{"formula": "MgHg7S2Te6", "sg": "Pm", "xc": "r2SCAN meta-GGA", "volume [Å³/atom]": 33.2}
{"formula": "Li3AgLu4Te8", "sg": "P-3m1", "xc": "r2SCAN meta-GGA", "volume [Å³/atom]": 27.8}
{"formula": "In4AlGaP2Bi4", "sg": "C222", "xc": "GGA-PBEsol", "volume [Å³/atom]": 31.4}
{"formula": "dinickel silicide (Ni2Si)", "sg": "Fm-3m", "observed": "Ni2Si (P63/mmc): volume = 10.51 Å³/atom (diffraction)", "xc": "r2SCAN meta-GGA", "volume [Å³/atom]": 12.2}
{"formula": "CaY2O4", "sg": "Fd-3m", "xc": "HSE06 hybrid DFT", "volume [Å³/atom]": 15.7}
{"formula": "HfTa2WSi2", "sg": "Fmm2", "xc": "GGA-PBEsol", "volume [Å³/atom]": 15.9}
{"formula": "MgPd2Cu", "sg": "Fm-3m", "xc": "GGA-PBEsol", "volume [Å³/atom]": 14.0}
{"formula": "Pb7Sn2", "sg": "P-31m", "xc": "PET-MAD-S 1.6 (machine-learned potential)", "volume [Å³/atom]": 30.6}
{"formula": "Rb2CuTaS4", "sg": "Fddd", "observed": "volume = 28.19 Å³/atom (diffraction)", "xc": "r2SCAN meta-GGA", "volume [Å³/atom]": 28.6}
{"formula": "CsAg3Se2", "sg": "C2/m", "observed": "volume = 26.02 Å³/atom (diffraction)", "xc": "GGA-PBEsol", "volume [Å³/atom]": 25.0}
{"formula": "Pd7Ni5", "sg": "C2/m", "xc": "r2SCAN meta-GGA", "volume [Å³/atom]": 13.4}
{"formula": "Sc2HfIr3", "sg": "P4/mmm", "xc": "r2SCAN meta-GGA", "volume [Å³/atom]": 17.0}
{"formula": "NpPd2Si2", "sg": "I4/mmm", "xc": "GGA-PBEsol", "remark": "not the ground state", "volume [Å³/atom]": 16.5}
{"formula": "Ag4Al3InSe8", "sg": "C2", "xc": "HSE06 hybrid DFT", "volume [Å³/atom]": 25.6}
{"formula": "W2Fe3Si", "sg": "P63/mmc", "xc": "MACE-MPA-0 (machine-learned potential)", "volume [Å³/atom]": 12.4}
{"formula": "Rh6Mg4InGa", "sg": "I4/mmm", "xc": "r2SCAN meta-GGA", "volume [Å³/atom]": 14.8}